Computed values

Compound, Space group, System, Functional, Remark, Theoretical energy band gap [eV], lab value
IrWO4 (100), "P-421m, no. 113", 6.9 Å thick film, PBE, -, 0.0, -
alpha-cristobalite-like CO2, -, -, HSE06@PBE, -, 9.0, -
Na3LiI4, Pm-3m, -, LDA (VWN), -, 3.5, -
cubic BaZrO3, Pm-3m, -, PBE0+D3(BJ), -, 5.4, "band gap 5.0 eV (perovskite, powder, optical spectroscopy)"
Al3P2As (010), "Imm2, no. 44", 17.6 Å thick film, PBE0@PBE, -, 2.3, -
Cd2SSe, "P3m1, no. 156", -, PBEsol, -, 0.5, -
TiSiO4 (100), "Cmmm, no. 65", 15.7 Å thick film, PBE, -, 0.9, -
Ti3Sr2BaO9, "P-3m1, no. 164", -, HSE06, -, 3.2, -
Ag (10-11), "R-3m, no. 166", 9.8 Å thick film, r²SCAN, -, 0.0, "bulk Ag (phase not stated): band gap 0 eV (a metal, no gap)"
HfSiO4 (100), "P-421m, no. 113", 6.7 Å thick film, HSE06, -, 5.1, bulk HfSiO4 (amorphous): band gap 6.0 eV
MnCdTe2, "R3m, no. 160", -, vdW-DF2, not the ground state, 0.4, "MnCdTe2 (alloy, F-43m): band gap 2.1 eV (293 K, optical absorption edge)"
Pb5S4Te (110), "I4/m, no. 87", 20.1 Å thick film, HSE06@PBE, -, 1.0, -
GaN (10-10), -, 11.0 Å thick film, PBE, -, 1.7, "bulk GaN (wurtzite, P63mc): band gap 3.45 eV (298 K)"
Al2BN3 (100), "Cmc21, no. 36", 8.9 Å thick film, PBE0@PBE, -, 4.6, -
LiSbSn2O6, R3, -, PBE0, -, 3.1, -
K2CuAs, Cmcm, "(010) surface, 19.1 Å film", PBE+D3, -, 0.0, -
monoclinic InGaO3, C2/m, -, PBE, -, 1.7, "band gap 3.3 eV (β-Ga2O3 type, approximate)"
GaTlTe2 (101), "I4/mcm, no. 140", 5.3 Å thick film, HSE06@PBE, -, 1.2, bulk GaTlTe2 (I4/mcm): band gap 0.84 eV (thermal gap from electrical transport)
sulvanite-type Cu3TaS4, P-43m, -, HSEsol, -, 3.0, "band gap 2.83 eV (powder, optical spectroscopy)"
PtSSe, -, 2D form, HSE06, -, 2.3, -
fcc Sr (001), -, 18.0 Å thick film, revPBE, -, 0.0, "bulk Sr (fcc, Fm-3m): band gap 0 eV (a metal, no gap)"
MoWTe2S2, -, 2D form, PBE, -, 0.0, -
CaZn2Sb2, -, "(10-11) film, about 14 Å thick, with Mg for the outermost Zn", PBE, -, 0.5, -
GaInP2 (110), "Pmn21, no. 31", 7.1 Å thick film, PBE+D3(BJ), -, 1.0, bulk GaInP2 (phase not stated): band gap 1.8 eV
Ge (001), -, H-capped slab of thickness 4.3 Å, HSEsol, -, 2.9, -
SiGeO4 (100), "P21, no. 4", 4.4 Å thick film, HSEsol, -, 6.2, -
cubic BN (110), -, 11.5 Å thick film, HSE06@PBE, -, 4.0, "bulk BN (zincblende, F-43m): band gap 6.4 eV (300 K, indirect)"
Ga3PSb2, Imm2, "(010) surface, 19.0 Å film", PBEsol, -, 0.2, -
Al2GaInP4, "P3m1, no. 156", -, HSE06@PBE, -, 1.9, -
AlSb, -, -, GW (G0W0 from PBE), -, 1.6, band gap 1.65 eV (zincblende)
Zr3Si2, -, "(100) film, about 11 Å thick, with C for the outermost Si", WC, -, 0.0, -
Si (111), -, H-capped slab of thickness 18.9 Å, PBEsol, -, 0.7, "bulk Si (cubic, Fd-3m): band gap 1.12 eV (298 K)"